Calculated properties

When zircon-type VBiO4 ([001] axis strained uniaxially by +4.5%) is calculated with DFT-PBEsol (remark: without LO-TO splitting), the highest zone-center phonon frequency is 851 cm⁻¹. As measured, unstrained VBiO4 (I41/amd) has a highest zone-centre phonon of 858 cm⁻¹ (Raman).
When tetragonal SnAl4SiS2 in I-4 is calculated with DFT-r2SCAN (remark: without LO-TO splitting), the highest zone-center phonon frequency is 432 cm⁻¹.